zinc-blende aluminium nitride (+1% biaxial strain in the (111) plane) was studied in DFT-PBEsol, where its volume equals 11 Å³/atom. Experiment gives unstrained AlN (P63mc) a volume of 10.43 Å³/atom (diffraction). Within DFT-PBEsol, LiNiGa2 in Fm-3m (on the lattice of LiPtGa2) is found to have a calculated band gap of 0.0 eV. wurtzite SiGe in P63mc was studied in GFN1-xTB (tight binding), where its volume equals 23 Å³/atom. Within PBE+U, GdPtTl in No. 62 is found to have a net magnetic moment of 2.4 μB/atom. Within SevenNet-l3i5 (machine-learned potential), rock-salt erbium monoantimonide (+1% biaxial strain in the (111) plane) is found to have a volume of 29 Å³/atom. In the lab, unstrained ErSb (Fm-3m) shows a volume of 28.46 Å³/atom (diffraction). rock-salt HfN in Fm-3m was studied in PW91, where its formation energy equals -1.8 eV/atom. Measurements on HfN (Fm-3m) find a formation enthalpy of -373.6 kJ/mol (298.15 K). GeSc2Se2Te2 in I-4m2 (+2% biaxial strain in the (001) plane) was studied in DFT-PBE, where its calculated smallest direct gap equals 0.566 eV. NiCuIn in No. 156 was studied in DFT-PBE, where its density of states within about 0.2 eV of the Fermi level equals 0.513 states/eV per atom and its mean Fermi velocity equals 5.718 10⁵ m/s. Within DFT-PBEsol, Zn₇S₄Se₃ in No. 160 (R3m order with 29% unlike pairs) is found to have a volume of 20 Å³/atom. AlBN2 in Pmm2 was studied in rev-vdW-DF2, where its volume equals 11 Å³/atom. ordered Ge₀.₅Si₀.₅O₂ in No. 82 (+1.5% biaxial strain in the (001) plane) was studied in rigid-ion Morse (force field) (remark: doubtful), where its volume equals 19 Å³/atom. Ta3NbS8 in Pmm2 (+1% biaxial strain in the (010) plane, other dimensions held) was studied in optB88-vdW (remark: doubtful), where its density of states within about 0.4 eV of the Fermi level equals 0.637 states/eV per atom. Within MACE-MPA-0 (machine-learned potential), SrCaSn2O6 in Fm-3m is found to have a shear modulus (Hill average) of 84.65 GPa, a Young's modulus (Hill average) of 212.8 GPa, an elastic constant C11 of 282.5 GPa, an elastic constant C12 of 77.24 GPa, an elastic constant C44 of 74.41 GPa and a Poisson's ratio (Hill average) of 0.257. Y₂CoNiO₆ in No. 99 (on the lattice of Bi2CoNiO6) was studied in DFT-PBE, where its density of states within about 0.2 eV of the Fermi level equals 0.373 states/eV per atom, its spin polarisation near the Fermi level equals -47.86 % and its largest spin moment on one atom equals 0.793 μB. Within DFT-PBEsol, spinel cobalt rhodium oxide is found to have a largest spin moment on one atom of 2.202 μB. When CoRh2O4 (Fd-3m) is measured, the ordered moment is 3.11 μB (for Co, at 4 K, by neutron diffraction, on a powder). Li₂TaVO₆ in No. 83 was studied in MS2 (remark: doubtful), where its mean electron effective mass equals 0.56 m_e. Within PET-OMat-S (machine-learned potential), Mn₂AlSb in No. 4 (-1.6% biaxial strain in the (100) plane) is found to have a volume of 15 Å³/atom. Within DFT-r2SCAN, Li₂MgMn₃O₈ in No. 166 (+1.2% uniaxial strain along [0001]) is found to have a largest spin moment on one atom of 2.867 μB. As measured, unstrained Li2MgMn3O8 (cation-ordered cubic spinel, P4332) has an ordered moment of 3 μB (powder, for Mn, 1.8 K, SQUID magnetisation isotherm up to 7 T). Within HSE06@PBE, AlB2P3 in P3m1 (+0.5% uniaxial strain along [0001]) is found to have a calculated band gap of 0.9 eV. A sheet of In2TaNbP4Cl4 was studied in DFT (LDA) (remark: doubtful), where its ionization energy equals 6.4 eV. A two-dimensional structure of lead monoselenide (PbSe) was studied in DFT-r2SCAN, where its ionization energy equals 4.5 eV. Within PBEsol+D3, MgZn₂O₃ in No. 156 (remark: doubtful) is found to have a hole mass (harmonic mean over directions) of 0.615 m_e. V₃Fe₃Ga₂C₂ in No. 115 was studied in RPBE (remark: doubtful: it includes the strain energy of another functional's geometry), where its formation energy equals -0.2 eV/atom. EuGe2-type barium silicide (-4.5% biaxial strain in the (0001) plane) was studied in DFT-r2SCAN, where its density of states within about 0.2 eV of the Fermi level equals 0.247 states/eV per atom, its mean Fermi velocity equals 5.781 10⁵ m/s, its energy relative to the unstrained cell equals 50.00 meV/atom and its mean in-plane stress, positive in tension equals -7.400 GPa. ordered Mg₀.₅Zn₀.₅Sc₂O₄ in No. 216 was studied in DFT-PBEsol, where its hole mass (harmonic mean over directions) equals 1.066 m_e. CoPtNi₂ in No. 47 was studied in WC, where its density of states within about 0.2 eV of the Fermi level equals 1.220 states/eV per atom, its mean Fermi velocity equals 2.610 10⁵ m/s, its spin polarisation near the Fermi level equals -64.89 % and its largest spin moment on one atom equals 1.819 μB. Within GW (G₀W₀@PBE), Tl₃AsS₃ in No. 160 (+2% biaxial strain in the (11-20) plane) is found to have a calculated band gap of 1.5 eV. Within PET-MAD-S 1.6 (machine-learned potential), ordered KCl₀.₇₅Br₀.₂₅ in No. 47 (-1.2% biaxial strain in the (010) plane) is found to have an energy relative to the unstrained cell of 0.980 meV/atom and a mean in-plane stress, positive in tension of -0.479 GPa. Within DFT-PBEsol, Sr2FeNbO6 in P4/mmm (on the lattice of Ba2FeNbO6) is found to have a net magnetic moment of 0.4 μB/atom. Within MACE-MPA-0 (machine-learned potential), Hf₂VNi in No. 123 is found to have a bulk modulus of 115 GPa. Within SevenNet-l3i5 (machine-learned potential), Pb₂SnHfO₆ in No. 123 is found to have a formation energy of -2.0 eV/atom. Within DFT (LDA), magnesium scandium sulfide (MgSc₂S₄) in No. 227 (started as I-42d) is found to have a formation energy of -1.9 eV/atom.